1. lanthanum yttrium lutetium oxide (La$_3$Y$_2$LuO$_9$) (P3m1), -0.75% biaxial strain in the (10-10) plane: HSE12s calculated direct band gap 5.269 eV
2. S$_2$Sc$_4$Te (Cmcm): vdW-DF3-opt2 density of states within about 0.4 eV of the Fermi energy 0.638 states/eV per atom
3. tantalum zinc tin carbide (Ta$_4$ZnSnC$_2$) (P-6m2), on the lattice of Ta4ZnGaC2: r²SCAN density of states within about 0.2 eV of the Fermi energy 0.501 states/eV per atom
4. B2 PtTi: WC E$_{form}$ -0.77 eV/atom
5. Cd$_2$S$_3$Sn$_2$Te (Cm): GGA-PBEsol ρ 6.048 g cm⁻³, mean NN distance 2.719 angstrom, lattice parameter a 13.30 angstrom, cell parameter along the b axis 4.070 angstrom, unit-cell parameter c 7.069 angstrom, conventional unit cell angle β 100.1 °
6. CdTaNi$_2$ intermetallic (P4/mmm): PET-OMat-S (machine-learned potential) volume 15.2 Å^3/atom
7. Fe$_3$Sn$_2$ intermetallic (R-3m), at 3 GPa: r²SCAN magnetization M 1.36 μB/atom [measured: Fe3Sn2 (R-3m) at ambient pressure: net moment 1.18 μB/atom (roughly, at 5 K)]
8. gamma-CMo, +2% uniaxial strain along [1-100]: r²SCAN volume 10.5 Å^3/atom
9. Rb2AgLaCl6 (Fm-3m): r²SCAN lattice parameter a 10.90 angstrom, ρ 3.235 g cm⁻³, mean NN distance 2.933 angstrom, min. Ag–1NN distance 2.695 angstrom, d$_{max}$ from Ag to its first coordination shell 2.695 angstrom
10. tetragonal CHN (I4mm), at 1 GPa: r²SCAN+rVV10 volume 11.2 Å^3/atom
11. Mn$_2$Fe$_2$Ni$_3$ intermetallic (Imm2): MEAM (force field) bulk modulus K 165 GPa
12. PdSe (P63/mmc): SCAN volume 18.3 Å^3/atom [measured: PdSe (P42/mbc): volume 19.50 Å³/atom (153 K, diffraction)]
13. Cr2TaNbC4 (Imma), Imma order with 62% unlike pairs: r²SCAN (remark: not the ground state) density of states within about 0.4 eV of the Fermi energy 0.309 states/eV per atom, spin polarisation of the electronic states near the Fermi level 27.39 %, maximum atom-resolved spin moment 2.398 μB, energy relative to the ordered P2/m structure 19.30 meV atom⁻¹
14. C$_{10}$H$_{12}$As$_2$O$_4$ (P-1): HSE06+D3(BJ) calculated bandgap energy 4.99 eV
15. Cd$_2$Pb$_2$SSe$_3$ (Cm): r²SCAN volume 25.4 Å^3/atom
16. Cu$_5$AuSn$_2$ intermetallic (Amm2), -1.5% biaxial strain in the (001) plane: r²SCAN lattice parameter a 4.226 angstrom, cell parameter along the b axis 5.636 angstrom, unit-cell parameter c 10.03 angstrom, ρ 10.46 g cm⁻³, mean NN distance 2.629 angstrom, min. Sn–1NN distance 2.705 angstrom